r2SCAN+rVV10 predicts that the (111) surface of rock-salt SnTe (Fm-3m) has a surface energy of 0.39 J/m2.

DFT (PBEsol) gives TiNb3S6 (Cmc2_1) a volume of 17.4 Å³/atom.

r2SCAN+rVV10 gives Co2B2O3Se3 (P-1) a net moment of 0.00 μB/atom.

PBEsol+DMFT at 600 K with a fixed double counting, paramagnetic predicts that Ca3Fe2B4C4AsP (Aea2) (double counting: fixed, bands: pbesol, kelvin: 600) has a paramagnet's gap by DMFT of 0.0 eV, a mass enhancement by DMFT of 1.98, an electronic heat capacity coefficient γ by DMFT, per formula unit of 14.9 mJ/(mol K²), a paramagnet's largest lasting local moment along one axis by DMFT of 0.82 μB and a largest instantaneous local moment along one axis by DMFT of 1.97 μB.

r2SCAN+rVV10 predicts that YB3O6 (I-42d) has a volume of 9.5 Å³/atom.

When LaTiO3 (Pnma) is measured, the volume is 12.52 Å³/atom (diffraction). r2SCAN meta-GGA gives orthorhombic LaTiO3 a volume of 12.4 Å³/atom.

r2SCAN meta-GGA gives TbFe2SiC (C2/c) (remark: 4f moments left out) a largest atomic moment of 2.06 μB, a magnetisation of 0.00 T, a size of the spin polarisation at Fermi level of 0.00 % and a lead of parallel spins over the best other order of -139 meV per magnetic atom.

r2SCAN+U predicts that SrMnGa2O6 (C2/c) has a density of 4.87 g/cm³ and an energy above competing phases of 22 meV/atom.

HSE06 hybrid DFT gives Y2CuO4 (P2_1/c) a largest atomic moment of 0.66 μB, a magnetisation of 0.00 T and a lead of parallel spins over the best other order of -131.4 meV per magnetic atom.

r2SCAN meta-GGA gives Fe3N3H2 (P1) a volume of 10.0 Å³/atom.

DFT-LDA gives HfMnB4 (Pbam) (compare: mixture) a volume in LDA of 8.33 Å³ per atom, a formation energy in LDA of -0.743 eV per atom and a largest moment on an atom in LDA of 0.00 μB.

r2SCAN meta-GGA gives BaFeTe3 (P21/c) an energy of formation of -0.81 eV/atom.